Calculated properties

monoclinic CdCu2GeS3Se in Cm, No. 8 by PET-OMat-S (machine-learned potential) => bulk modulus 65 GPa
orthorhombic CoMnSi in Pnma, No. 62 by DFT-PBEsol => volume 11.5 Å³/atom; vs experiment: volume = 12.34 Å³/atom (diffraction)